Calculated properties

When Fe5Si3 (P63/mcm, No. 193) ((0001) in-plane biaxial strain of -3.6%) is calculated with DFT (PBEsol), the net moment is 0.75 μB per atom. When unstrained Fe5Si3 (D8_8 (Mn5Si3 type), P63/mcm) is measured, the saturation moment per atom is 0.606 μB (0 K). When Mo4S7Se (Cm) (-1.6% biaxial strain in the (100) plane) is calculated with GFN1-xTB (tight binding) (remark: doubtful: it relaxed to a cell whose proportions differ from the given one's by over 8%), the volume is 17.7 Å³ per atom. When ordered Sc0.5In0.25Al0.25N (Cmmm, No. 65) is calculated with HSEsol, the calculated smallest direct gap is 2.010 eV. We ran GFN1-xTB (tight binding) on ordered In0.5Ga0.25Al0.25As (P3m1, No. 156) and found that its volume is 24.7 Å³ per atom. When ordered Al0.5Ga0.5P (P3m1, No. 156) ((0001) in-plane biaxial strain of +2%) is calculated with PBE+D4, the mean electron mass is 0.14 electron masses. When Pb2BiTaO6 (Amm2, No. 38) ((001) in-plane biaxial strain of +0.8%) is calculated with HSE06@PBE, the calculated band gap is 2.73 eV. We ran DFT (PBE) on V6Fe16Si7 (Fm-3m, No. 225) and found that its calculated gap between filled and empty bands at the mesh's k-points, which can be wider than the band gap (0 if under 0.1 eV) is 0.00 eV. When CaCu5-type LaCo5 ((11-20) in-plane biaxial strain of +1.6%) is calculated with DFT (PBEsol), the volume is 13.9 Å³ per atom. Experimentally, unstrained LaCo5 (P6/mmm) has a volume of 14.96 Å³/atom (diffraction). We ran r2SCAN meta-GGA on hcp indium (P63/mmc, No. 194) and found that its lowest optical phonon at the zone centre (negative if imaginary) is 20.68 cm⁻¹. We ran MACE-MPA-0 (machine-learned potential) on NbWHf2O8 (Immm, No. 71) and found that its volume is 12.8 Å³ per atom. When ordered Hg0.5Zn0.5S0.5Se0.5 (R3m, No. 160) (uniaxial ε_[0001] = -3.6%, ε⊥ = 0) is calculated with DFT (PBEsol), the lowest optical phonon at the zone centre (negative if imaginary) is 19.72 cm⁻¹. We ran DFT (PBE) on potassium tetrafluorocobaltate(II) (K2CoF4) (Fmmm, No. 69) and found that its density is 3.158 g/cm³, its mean distance to the nearest neighbour is 2.212 Å, its lattice constant a is 5.854 Å, its lattice constant b is 5.855 Å, its lattice constant c is 13.08 Å and its mean distance from the Co site to its 6 nearest neighbours is 2.052 Å. Experimentally, K2CoF4 (I4/mmm) has a density of 3.22 g/cm³. When spinel zinc gallate (Fd-3m, No. 227) (uniaxial ε_[111] = +3%, ε⊥ = 0) is calculated with MACE-MPA-0 (machine-learned potential), the energy relative to the unstrained cell is 8.838 meV/atom and the uniaxial stress, positive in tension is 8.572 GPa. When NaInTe2 (I4/mcm, No. 140) is calculated with PET-OMAD-S+D3(BJ) (machine-learned potential), the elastic constant C44 is 12.62 GPa, the Poisson's ratio (Hill average) is 0.322, the longitudinal speed of sound in a polycrystal is 2.810 km/s, the transverse speed of sound in a polycrystal is 1.441 km/s and the elastic Debye temperature is 158.9 K. When ScY2Al2N5 (R3m, No. 160) (lattice parameters set to ScIn2Al2N5 values) is calculated with DFT (PBE), the hole mass (harmonic mean over directions) is 2.555 m_e. We ran DFT (PBEsol) on ordered Ga0.25Al0.75N (Pm, No. 6) (applied [100]–[010] shear of +3.6%) and found that its mean electron mass is 0.27 electron masses. When Mo2Si3C5 (P3m1) is calculated with MACE-MPA-0 (machine-learned potential), the elastic constant C44 is 71.46 GPa. When AuAlSe2 (P63/mmc, No. 194) is calculated with DFT (PBE), the calculated band gap is 0.90 eV. When TiFe5Co6 (P2/m, No. 10) is calculated with MACE-MPA-0 (machine-learned potential), the lowest optical phonon at the zone centre (negative if imaginary) is 118.8 cm⁻¹. We ran SevenNet-0+D3(BJ) (machine-learned potential) on Sc6InN7 (Immm, No. 71) and found that its energy of formation is -1.81 eV per atom. When TiGaAl2Sb4 (P-4m2) is calculated with PET-OMat-S (machine-learned potential), the shear modulus (Hill average) is 15.72 GPa, the Young's modulus (Hill average) is 42.46 GPa, the elastic constant C11 is 75.10 GPa, the elastic constant C12 is 23.06 GPa, the elastic constant C13 is 40.58 GPa and the elastic constant C33 is 70.00 GPa. When rock-salt hafnium nitride (Fm-3m, No. 225) (8 GPa) is calculated with DFT (PBE) (remark: without LO-TO splitting), the top optical phonon is 517 cm⁻¹. We ran PBE+D3(BJ) on rock-salt InSe (Fm-3m) and found that its energy of formation is -0.46 eV per atom. When InSe (phase not stated) is measured, the formation enthalpy is -118 kJ/mol (298.15 K). When PbSnSSe (Pmm2) (-0.75% biaxial strain in the (001) plane) is calculated with DFT (PBE) (remark: without LO-TO splitting), the top optical phonon is 161 cm⁻¹.